formula & space group & case & theory & remark & result & measured \\
\hline
B1 indium phosphide & - & (001)-oriented surface, film 16.4 angstroms in thickness & r2SCAN & - & mean density of states in a window of roughly ±0.2 eV centred on E$_{F}$ 0.515 states/eV per atom & - \\
ordered GeS$_{0.5}$Te$_{0.5}$ & No. 8 & - & PBEsol & - & formation energy per atom -0.18 eV/atom & - \\
ordered WGe$_{0.5}$Si$_{1.5}$ & - & thin (010)-oriented layer, thickness ≈ 12 Å, indexed as {110} in the underlying tetragonal cell, Pt substituted for the outermost Ge & r²SCAN+SOC & - & mean density of states in a window of roughly ±0.2 eV centred on E$_{F}$ 0.445 states/eV per atom & - \\
MgGeN2 & R-3m & C substituting for N, 1 in 14 & LDA & doubtful: it includes the strain energy of another functional's geometry & substitution energy E$_{sub}$ 4.60 eV & - \\
AsFe$_{2}$PSe$_{6}$ & No. 8 & two-dimensional (2D) nanosheet, 1 ML & rev-vdW-DF2 & - & cleavage energy 0.36 J m-2 & - \\
Janus SnSSe & P3m1 & sheet, 3 layers & r²SCAN+rVV10 & doubtful & VBM depth below vacuum 6.66 eV & - \\
FeB4 & Pnnm & C substituting for B (7-fold site), 3.12% C & r2SCAN & - & mean density of states in a window of roughly ±0.4 eV centred on E$_{F}$ 0.302 states/eV per atom & - \\
ZrTiN2 & P-6m2 & - & PBEsol & - & atomic volume 10.7 A^3/atom & - \\
L11 CuPt & - & - & PBE & - & formation energy per atom -0.16 eV/atom & - \\
LiN$_{3}$Si$_{2}$ & No. 36 & - & WC & doubtful: it includes the strain energy of another functional's geometry & formation energy per atom -1.20 eV/atom & - \\
CoFe & No. 65 & (100)-oriented surface, film 4.2 angstroms in thickness & WC & - & mean density of states in a window of roughly ±0.2 eV centred on E$_{F}$ 1.320 states/eV per atom; degree of spin polarisation around E$_{F}$ -76.45 %; maximum spin magnetic moment on a single atom 2.827 μ_B & - \\
zinc-blende cadmium oxide & - & - & optB88-vdW & - & atomic volume 17.0 A^3/atom & CdO (Fm-3m): volume = 12.94 Å³/atom (diffraction) \\